Crystal  Space group  Case  Functional  Remark  Highest-frequency Γ mode without LO–TO splitting [cm-1]  experimental value
PbGaIO6  No. 149  biaxially strained by -0.5% in the (0001) plane  r2SCAN  without LO-TO splitting  698  -
ordered Ti0.5Hf0.5S0.5Se1.5  No. 156  at 0.5 GPa  rVV10  without LO-TO splitting  307  -
ordered FrNaTe0.75Se0.25  No. 107  -  HSE06  without LO-TO splitting  181  -
InSbV2O8  No. 3  fixed BiSbV2O8 cell  PBEsol  without LO-TO splitting  877  -
Ba2GeO4  No. 139  -  HSE06  without LO-TO splitting  547  -
Ga2AuSc3  No. 123  -  PBEsol  without LO-TO splitting  237  -
Ga3Al2AsSb4  R3m  -2.4% uniaxial strain along [0001]  PET-MAD-S 1.6 (machine-learned potential)  without LO-TO splitting  336  -
Mo4TiNb  No. 35  -  PBEsol  without LO-TO splitting  258  -
In2B3P4As  No. 160  -  PBEsol  without LO-TO splitting  730  -
MoC  No. 63  at 4 GPa  HSE06  without LO-TO splitting  573  -
PtPbZrS6  No. 156  fixed ZrSnPtS6 cell  rVV10  without LO-TO splitting  324  -
Hg3SSe2  P3m1  -1.6% uniaxial strain along [11-20]  PET-MAD-S 1.6 (machine-learned potential)  without LO-TO splitting  262  -
ZnAg4La  No. 65  -  HSE06  without LO-TO splitting  180  -
MgCsN3O6  No. 146  -  HSE06  without LO-TO splitting  1504  -
CdHg2SeTe2  No. 8  -  PBEsol  without LO-TO splitting  176  -
Mg2Si2P3As  C2  -  PET-OMAD-S (machine-learned potential)  without LO-TO splitting  473  -
ZrSrSO6  No. 149  -  PBEsol  without LO-TO splitting  738  -
ScSbNi2O6  R3  -1% biaxial strain in the (11-20) plane  SevenNet-l3i5 (machine-learned potential)  not the ground state; without LO-TO splitting  674  unstrained ScSbNi2O6 (R3): highest zone-centre phonon 723 cm⁻¹ (polycrystal, unpolarised Raman)
RbLiGa2S4  I-4  +3% biaxial strain in the (100) plane  PET-OMAD-S (machine-learned potential)  without LO-TO splitting  355  -
Zr2HfGeO8  No. 35  -  r2SCAN  without LO-TO splitting  799  -
NiNbP2  P63/mmc  -  HSE06  without LO-TO splitting  374  -
TiSe2  P63mc  -0.8% biaxial strain in the (0001) plane  HSE06+D3(BJ)  without LO-TO splitting  358  -
Zn2GeO4  I-42m  on the lattice of Zn2SiO4  PBEsol  without LO-TO splitting  748  unstrained Zn2GeO4 (R-3): highest zone-centre phonon 802 cm⁻¹ (micro-Raman)
Ag2Cs3I  No. 123  -  LDA  doubtful: it relaxed to a cell whose proportions differ from the given one's by over 8%; without LO-TO splitting  85  -